DFT results

DFT-PBE predicts that Sr$_6$CN$_2$Te [P4/mmm, no. 123] (at 6 GPa) has a cell volume per atom of 24 Å^3/atom. PET-OMat-S (machine-learned potential) predicts that Au$_2$In [Amm2, no. 38] has a cell volume per atom of 20 Å^3/atom. PET-OMat-S (machine-learned potential) gives RhAgCu$_4$ [Cm, no. 8] a cell volume per atom of 13 Å^3/atom. DFT-PBE gives Pb$_6$Se$_5$Te [P3m1, no. 156] a cell volume per atom of 38 Å^3/atom. DFT-PBE gives half-Heusler HfNiSn a cell volume per atom of 19 Å^3/atom. In experiments on it, the volume is 18.77 Å³/atom (diffraction). Stillinger-Weber (force field) predicts that ordered Cd$_{0.25}$Zn$_{0.75}$S$_{0.75}$Se$_{0.25}$ [R3m, no. 160] (-1% uniaxial strain along [0001]) has a cell volume per atom of 22 Å^3/atom. r2SCAN+D4 predicts that rhombohedral Sb$_2$Se$_3$ [R$\bar{3}$m, no. 166] has a cell volume per atom of 27 Å^3/atom. In the lab, Sb2Se3 (Pnma) shows a volume of 26.92 Å³/atom (diffraction). DFT (LDA) gives rutile GeO$_2$ [P4$_2$/mnm, no. 136] a cell volume per atom of 9 Å^3/atom. In experiments on it, the volume is 9.26 Å³/atom (diffraction). DFT-PBEsol predicts that ordered Sn$_{1.5}$GeSi$_{0.5}$N$_4$ [Pm, no. 6] (-1% biaxial strain in the (001) plane) has a cell volume per atom of 14 Å^3/atom. PET-OMat-S (machine-learned potential) predicts that MoCrBi4 [C2] (+2% uniaxial strain along [001]) has a cell volume per atom of 27 Å^3/atom. SevenNet-0 (machine-learned potential) predicts that La$_2$RuAlO$_6$ [Fm$\bar{3}$m, no. 225] has a cell volume per atom of 12 Å^3/atom. DFT-PBE predicts that Co2ZnGe [Fm-3m] has a cell volume per atom of 12 Å^3/atom. PBE+D3(BJ) gives TiS$_2$ [P$\bar{3}$m1, no. 164] a cell volume per atom of 18 Å^3/atom. In experiments on it, the volume is 18.96 Å³/atom (diffraction). SevenNet-l3i5 (machine-learned potential) gives SrRuO$_3$ [Imma, no. 74] a cell volume per atom of 13 Å^3/atom. In experiments on SrRuO3 (Pnma), the volume is 12.08 Å³/atom (diffraction). PET-OMat-S (machine-learned potential) predicts that EuPbTe2 [R-3m] (-0.8% uniaxial strain along [0001]) has a cell volume per atom of 36 Å^3/atom. rev-vdW-DF2 predicts that Ag has a cell volume per atom of 17 Å^3/atom. Experiment gives it a volume of 17.05 Å³/atom (293 K, diffraction). DFT-PBE gives Ag$_2$Ni$_3$Sn$_2$ [C2/m, no. 12] (-1.5% uniaxial strain along [010]) a cell volume per atom of 18 Å^3/atom. DFT-PBEsol predicts that Pt3IrGe2Si2 [Pm] has a cell volume per atom of 15 Å^3/atom. DFT-PBEsol gives NaAg$_7$O$_4$ [R$\bar{3}$m, no. 166] a cell volume per atom of 18 Å^3/atom. DFT-PBE gives ordered InSb$_{0.5}$As$_{0.5}$ [P$\bar{4}$m2, no. 115] a cell volume per atom of 33 Å^3/atom. MACE-MPA-0 (machine-learned potential) gives CaMgHf₂P₄ [P4/mmm] a cell volume per atom of 19 Å^3/atom. DFT-r2SCAN predicts that InGaAlSb$_3$ [P3m1, no. 156] has a cell volume per atom of 31 Å^3/atom. MACE-MPA-0+D3(BJ) (machine-learned potential) gives PtS$_2$ [P$\bar{3}$m1, no. 164] (remark: doubtful: it relaxed to a cell whose proportions differ from the given one's by over 8%) a cell volume per atom of 18 Å^3/atom. In the lab, it shows a volume of 18.26 Å³/atom (diffraction). DFT-PBEsol gives ordered In$_{0.5}$Al$_{0.5}$N [P$\bar{6}$m2, no. 187] a cell volume per atom of 13 Å^3/atom. DFT-PBEsol gives ordered Cd$_{0.5}$Zn$_{0.5}$O [Cm, no. 8] (P1 order with 54% unlike pairs) a cell volume per atom of 14 Å^3/atom. DFT-PBEsol predicts that Cd$_2$HgSe$_3$ [P3m1, no. 156] has a cell volume per atom of 29 Å^3/atom. DFT-PBE gives ScGaSnO$_5$ [P2/m, no. 10] a cell volume per atom of 13 Å^3/atom. DFT-PBE predicts that MgHg3S2Se2 [P3m1] has a cell volume per atom of 28 Å^3/atom. PBE+D3(BJ) gives Al$_4$C$_2$Sn [R3m, no. 160] (at 2 GPa) a cell volume per atom of 15 Å^3/atom. MACE-MPA-0 (machine-learned potential) predicts that Sr$_2$SnZrO$_6$ [P4/mmm, no. 123] has a cell volume per atom of 14 Å^3/atom. DFT-PBEsol predicts that TiTaO$_4$ [Cmmm, no. 65] has a cell volume per atom of 11 Å^3/atom. DFT-PBEsol gives Al$_4$PN$_3$ [P$\bar{4}$3m, no. 215] a cell volume per atom of 13 Å^3/atom.